| compound | symmetry | case | measured | functional | remark | net magnetization [μB per atom] |
|---|---|---|---|---|---|---|
| LaFe3Si2 | P6/mmm | in the ferromagnetic phase | - | DFT-r2SCAN | - | 0.89 |
| fct FePt | - | - | net moment = 1.7 μB/atom | rSCAN | - | 1.77 |
| InMnF3 | R3m | - | - | DFT-PBE | - | 1.00 |
| Gd3RuO7 | Cmcm | - | - | PBE+U | - | 0.00 |
| TaVCo4 | F-43m | - | - | DFT-PBE | doubtful | 0.00 |
| Sr4MnWO8 | Cmmm | - | - | DFT-r2SCAN | - | 0.00 |
| VSbO3 | Cc | - | - | DFT-r2SCAN | - | 0.40 |
| Ni2GeBi | Amm2 | - | - | DFT-PBE | - | 0.00 |
| Gd6Ni13Cd4 | Im-3m | - | - | PBE+U | - | 1.86 |
| cubic CaRuO3 | - | - | - | PW91 | not the ground state | 0.39 |
| CrN | I4/mmm | [110]–[001] shear strain: +0.75% | - | DFT-PBE | - | 0.00 |
| YMo2Co10 | Immm | - | YMo2Co10 (ThMn12 type, I4/mmm): saturation moment per atom = 1 μB (average per 3d transition metal atom) | DFT-PBE | - | 0.96 |
| VCrCl6 | - | sheet | - | DFT-r2SCAN | - | 0.62 |
| Ca4Cr6MoO16 | Fmm2 | - | - | DFT-r2SCAN | - | 0.00 |
| Cs6NiCdO2 | P-6m2 | -0.5% biaxial strain in the (10-10) plane | - | DFT-PBEsol | - | 0.09 |
| CoF2 | P42/mnm | +1.6% biaxial strain in the (001) plane, other dimensions held | - | r2SCAN+rVV10 | - | 1.00 |
| Ti2TaWCo8 | R3m | under biaxial strain of -1% in the (0001) plane | - | DFT-PBE | - | 0.16 |
| Sc2RuFeO6 | R3 | - | - | DFT-HSE06 | doubtful | 0.40 |
| FeCo3 | P-6m2 | - | - | DFT-PBEsol | - | 1.72 |
| Rb2SrCo2F8 | R-3m | - | - | DFT-r2SCAN | - | 0.46 |
| Cd2FeGe2O7 | P-421m | - | - | PBE+U | - | 0.34 |
| PrBiTe2Cl2 | P4mm | - | - | HSE03 | - | 0.33 |
| FeMn3Zn4 | P4/mmm | under biaxial strain of +3% in the (001) plane | - | DFT-PBEsol | - | 1.33 |
| La2NiO4 | Fmmm | [110]–[001] shear strain: +1.5% | - | DFT-PBE | - | 0.00 |
| Mn2Au2P | Cccm | - | - | DFT-PBE | - | 0.00 |
| MnCoNi6 | P4/mmm | -1.5% uniaxial strain along [001] | - | DFT-PBE | - | 1.13 |
| Fe6Cd2CN | P4/mmm | - | - | DFT-PBE | - | 1.24 |
| CaMgMn2Bi4 | Pmm2 | pressure: 2 GPa | - | DFT-PBEsol | - | 0.00 |
| Ni2CoPd | P4/mmm | - | - | DFT-PBE | - | 0.82 |
| RuCoNi | I4mm | - | - | DFT-r2SCAN | - | 1.05 |
| L12 Pt3Fe | Pm-3m | - | Pt3Fe (disordered, Fm-3m): saturation moment per atom = 1 μB (disordered by plastic deformation, 24.9 at.% Fe) | WC | not the ground state | 1.08 |
| Co5PdNi | Cm | - | - | DFT-PBE | - | 1.35 |